With DFT-r2SCAN, we obtain for substitutional tin on the niobium site (Sn_Nb) in NbTe4 (niobium tetratelluride) (C2/c, #15) (1-in-6 replacement) (remark: doubtful: it includes the strain energy of another functional's geometry) a substitution energy of 2.84 eV.
Calculations on substitutional arsenic on the germanium site (As_Ge) (5-fold site) in Y2CoNi4Ge3 (P-4m2, #115) (1-in-9 replacement) with DFT-PBEsol (remark: doubtful: it relaxed to a cell whose proportions differ from the given one's by over 8%) yield a density of states within about 0.4 eV of the Fermi level of 0.811 states/eV per atom, a spin polarisation near the Fermi level of -21.16 %, a net spin moment of the cell of 6.28 μB and a largest spin moment on one atom of 1.595 μB.
Calculations on substitutional niobium on the hafnium site (Nb_Hf) in HfZr2SnSe8 (P-3m1, #164) (1-in-4 replacement) with r²SCAN+D3(BJ) (remark: doubtful) yield a substitution energy of 2.20 eV.
Calculations on a neutral Zn vacancy (site 3 of 3) in MgCd2Zn3Se6 (Cm) (36-atom cell) with DFT-r2SCAN yield a mean outward shift of the defect site's first shell of neighbours of 0.005 Å and a largest shift of a host atom of 0.143 Å.
Calculations on a neutral iron vacancy defect (Vac_Fe) (next to 6 Fe and 8 Ti) in Ti4Fe5Al (P4/mmm, #123) (40-atom host supercell, chemical potentials taken from the elemental phases) with DFT-PBEsol yield a formation energy of 2.31 eV.
Calculations on a neutral W-on-Te antisite (site 4 of 4) in Nb2WSe2Te4 (P3m1) (36-atom cell, from the pure elements) with PET-OMat-S (machine-learned potential) (remark: doubtful: it includes the strain energy of another functional's geometry) yield a formation energy of 3.80 eV.
With DFT-PBEsol, we obtain for substitutional phosphorus on the oxygen site (P_O) (site 2 of 3) in NaLi2AsO4 (Pmn21, #31) (1-in-16 replacement) a substitution energy of 5.51 eV.
Calculations on Ti3Cu3O (Fd-3m) with DFT-r2SCAN yield a lattice constant a of 11.15 Å. When Ti3Cu3O (Fd-3m) is measured, a = 11.24 Å (diffraction).